1. trigonal ordered Na0.75Li0.25S (P-3m1), +1.2% (0001) biaxial strain: PET-MAD-S 1.6+D3(BJ) (machine-learned potential) strain energy 1.571 meV per atom, average of the two in-plane principal stresses (tension taken as positive) 1.026 GPa
2. triclinic Al2Ge4O11 (P-1): rev-vdW-DF2 me* 0.43 m0
3. orthorhombic CoEr2Fe2Sn5 (Ibam): DFT-PBE average volume per atom 20.4 Å³/atom
4. cubic ordered Ba0.5Sr0.5TiO3 (Fm-3m), ε_[001] = +0.8%, uniaxial: rigid-ion Morse (force field) average volume per atom 12.5 Å³/atom
5. 9R Li (R-3m): DFT-PBEsol crystal density 0.569 g cm⁻³, avg. NN distance rNN 3.047 Å, a-axis lattice constant 3.047 Å, unit-cell edge length c 22.67 Å, closest interatomic contact involving lithium 3.047 Å [lab value: a = 3.101, c = 22.765 Å (20 K, diffraction); Li (Im-3m): density 0.534 g/cm³ (at STP)]
6. tetragonal FH2Sc (P4/mmm): PW91 me* 1.04 m0
7. Sr2ZrTiO6 (Amm2): PBEsol+U me* 0.70 m0
8. WTaSe4 (P-6m2): DFT-PBEsol (remark: doubtful: it includes the strain energy of another functional's geometry) formation energy per atom -0.68 eV/atom
9. β-Mn2O7V2 (C2/m), ε_[100] = +3%, uniaxial: DFT (r2SCAN) distance from manganese to the furthest atom in its first coordination sphere 2.248 Å, mean transverse strain ε_trans -0.930 %
10. trigonal GeSSe (P3m1): rev-vdW-DF2 compression modulus 35 GPa
11. orthorhombic HfO9Pb3Zr2 (Cmmm): DFT (r2SCAN) (remark: doubtful) mh* (harmonic average over directions) 0.526 m0
12. tetragonal Ba2FeNbO6 (P4/mmm), +0.75% (001) biaxial strain: MACE-MPA-0 (machine-learned potential) strain energy 1.219 meV per atom, average of the two in-plane principal stresses (tension taken as positive) 1.842 GPa